{"formula": "Sr3CoIrO6", "sg": "#167", "case": "+3% isotropic strain within the (0001) plane", "xc": "DFT (PBEsol)", "calculated E_gap [eV]": 0.0}
{"formula": "K3ClI2", "sg": "#164", "case": "-1.2% isotropic strain within the (11-20) plane", "xc": "LAK", "calculated direct gap E_g,dir [eV]": 4.306}
{"formula": "Li4NbCu3O8", "sg": "#12", "case": "(001) biaxial strain, ε_∥ = +4.5%, ε_⊥ = 0", "xc": "DFT (PBEsol)", "spin polarization P close to the Fermi level [%]": -0.51, "direction-averaged in-plane stress σ_ip (positive for tension) [GPa]": 9.525}
{"formula": "Pb2SbVO6", "sg": "Pmm2", "xc": "DFT (PBEsol)", "electronic density of states near the Fermi level (within about 0.2 eV) [states/eV per atom]": 0.242, "spin polarization P close to the Fermi level [%]": 65.96, "maximum site-projected spin moment [Bohr magnetons]": 0.640}
{"formula": "SrMgTe2", "sg": "#123", "xc": "r2SCAN meta-GGA", "m_h* (harmonic average over directions) [m_0]": 0.290}
{"formula": "chalcopyrite CuInSe2", "sg": "I-42d", "case": "+0.75% biaxial strain in the (001) plane", "xc": "TASK", "calculated E_gap [eV]": 0.4, "measured": "unstrained CuInSe2 (chalcopyrite, I-42d): band gap 1.0 eV (298 K)"}
{"formula": "ScInN2", "sg": "P3m1", "case": "+2.4% biaxial strain in the (0001) plane", "xc": "HSE06 hybrid DFT", "calculated E_gap [eV]": 2.2}
{"formula": "MgCdNiO3", "sg": "Cmc21", "case": "on the lattice of MgCdZnO3", "xc": "DFT (PBEsol)", "mean nearest-neighbor separation [Å]": 1.998, "average Ni-site bond length (4 nearest neighbors) [Å]": 1.949}
{"formula": "Zr2CN", "sg": "#166", "case": "(0001) biaxial strain, ε_∥ = +3%, ε_⊥ = 0", "xc": "DFT (PBEsol)", "electronic density of states near the Fermi level (within about 0.2 eV) [states/eV per atom]": 0.264, "mean magnitude of the group velocity on the Fermi surface [10⁵ m/s]": 7.852, "E(ε) − E(0) [meV per atom]": 39.17, "direction-averaged in-plane stress σ_ip (positive for tension) [GPa]": 16.15}
{"formula": "vacancy-ordered double perovskite Cs2SnCl6", "xc": "r2SCAN meta-GGA", "remark": "doubtful", "m_h* (harmonic average over directions) [m_0]": 1.902}
{"formula": "ordered PtGa1.75Al0.25", "sg": "#38", "xc": "PET-OMat-S (machine-learned potential)", "remark": "without LO-TO splitting", "highest optical phonon frequency at Γ [1/cm]": 248}
{"formula": "ordered Mg0.5Zn0.5O", "sg": "#8", "case": "Cm chemical order, 54% hetero-pairs", "xc": "rigid-ion Morse (force field)", "E − E(Pmn21 ordering) [meV per atom]": 0.509}
{"formula": "In2Al3As5", "sg": "C2", "case": "-1.5% biaxial strain in the (001) plane", "xc": "PBE0@PBE", "calculated E_gap [eV]": 2.4}
{"formula": "ordered In0.6Al0.4P", "sg": "#160", "case": "+2.4% isotropic strain within the (0001) plane", "xc": "DFT-LDA", "calculated direct gap E_g,dir [eV]": 0.997, "measured": "In0.6Al0.4P (alloy, P63mc): band gap 2.23 eV (nanostructure, 300 K, photoluminescence)"}
{"formula": "SrNi2O3", "sg": "Pmmn", "xc": "r2SCAN meta-GGA", "net magnetic moment μ [Bohr magnetons per atom]": 0.0}
{"formula": "Ca3Zr3Sn2C2", "sg": "#115", "xc": "DFT (PBEsol)", "density [g/cm³]": 5.303, "mean nearest-neighbor separation [Å]": 2.498, "lattice parameter a [Å]": 4.681, "c [Å]": 9.366, "average Ca-site bond length (2 nearest neighbors) [Å]": 2.389}
{"formula": "FeNi3B2", "sg": "#42", "case": "under uniaxial strain of +1% in the [010] direction", "xc": "DFT-LDA", "remark": "not the ground state", "net magnetic moment μ [Bohr magnetons per atom]": 0.3}
{"formula": "Hf2ZrSiO8", "sg": "#119", "case": "-1.5% isotropic strain within the (001) plane", "xc": "DFT (PBEsol)", "remark": "doubtful", "longest center-to-vertex distance in the O coordination polyhedron [Å]": 2.029}
{"formula": "Hf2SeSF4", "sg": "P4/mmm", "xc": "rev-vdW-DF2", "V/N [A^3/atom]": 21}
{"formula": "cubic BaMoO3", "case": "under an applied pressure of 6 GPa", "xc": "DFT (PBEsol)", "lattice parameter a [Å]": 3.973, "density [g/cm³]": 7.446, "mean nearest-neighbor separation [Å]": 2.151, "min. Ba–1NN distance [Å]": 2.810, "longest center-to-vertex distance in the Ba coordination polyhedron [Å]": 2.810, "ΔV/V_0 [%]": -2.812, "measured": "BaMoO3 (perovskite type, Pm-3m) at ambient pressure: a = 4.04 Å, density 7.079 g/cm³ (X-ray cell volume)"}
{"formula": "MnFeCoNi", "sg": "P2/m", "case": "-1.5% biaxial strain in the (001) plane", "xc": "MEAM (force field)", "V/N [A^3/atom]": 11}
{"formula": "Ti2NO", "sg": "#166", "xc": "DFT (PBEsol)", "V/N [A^3/atom]": 10}
{"formula": "WSSe", "sg": "#164", "case": "+1% isotropic strain within the (0001) plane", "xc": "GFN1-xTB (tight binding)", "calculated direct gap E_g,dir [eV]": 0.904, "measured": "WSSe (alloy, P63/mmc): optical gap 1.77 eV (1 layer, micro-photoluminescence peak)"}
{"formula": "B2NP", "sg": "#160", "case": "+2% isotropic strain within the (0001) plane", "xc": "HSE06@PBE", "calculated E_gap [eV]": 1.5}